First-principles data

Formula & Space group & Case & Theory & Result & experimental value \\
\hline
NiRuSb6 & Pn-3 & - & r²SCAN & bulk modulus K 91 GPa & - \\
ZrCoNiAl & F$\bar{4}$3m, cubic & - & r²SCAN & formation energy from the elements -0.6 eV atom⁻¹ & - \\
CaGaSiN$_3$ & Cc, monoclinic & - & HSE06 & theoretical minimum direct energy gap 4.92 eV & - \\
FeSi$_{22}$O$_{44}$(PO$_4$) & P1, triclinic & - & r²SCAN & formation energy with respect to competing phases 30 meV per atom & - \\
FeNiAl2 & P4/mmm & - & r²SCAN & formation energy from the elements -0.5 eV atom⁻¹ & AlFe0.5Ni0.5 (alloy, Pm-3m): formation enthalpy = -89 kJ/mol (high-temperature direct synthesis calorimetry) \\
As$_2$S$_7$ & Imm2, orthorhombic & - & G0W0 with spin-orbit coupling & theoretical E$_g$ 2.8 eV & - \\
Sc9Hg4B16 & P-6m2 & - & r²SCAN & V/N 12 Å3/atom & - \\
NiRu$_2$Al$_3$ & Pmma, orthorhombic & - & r²SCAN & V/N 13 Å3/atom & - \\
Al$_7$BN$_8$ & Cm, monoclinic & - & r²SCAN+rVV10 & crystal density 3.31 g cm⁻³; formation energy with respect to competing phases 131 meV per atom; E$_{coh}$ 5.94 eV atom⁻¹ & - \\
CaMg2Cl6 & P-31m & - & HSE06 & theoretical E$_g$ 6.8 eV & - \\
HfZr4N6 & C2/m & - & r²SCAN & theoretical E$_g$ 0.0 eV & - \\
Hf10C6As5 & P63/mmc & - & r²SCAN & net magnetization 0.0 Bohr magnetons per atom & - \\
MgIrSn & Fddd, orthorhombic & - & r²SCAN & V/N 19 Å3/atom & - \\
Ga2Ti4N3 & P-3m1 & - & r²SCAN & formation energy from the elements -1.4 eV atom⁻¹ & - \\
LiSi$_3$CN$_3$ & Cmc2$_1$, orthorhombic & - & HSE06 & net magnetization 0.0 Bohr magnetons per atom & - \\
Sr$_7$GdMn$_8$Se$_8$O$_{48}$ & P1, triclinic & gap: own, wavelength: 589, thickness: 500 & r²SCAN+U with independent particles and r²SCAN+U's gap, at long wavelengths & zero-frequency IPA refractive index n(0) 2.15; static birefringence Δn (IPA) 0.194 & - \\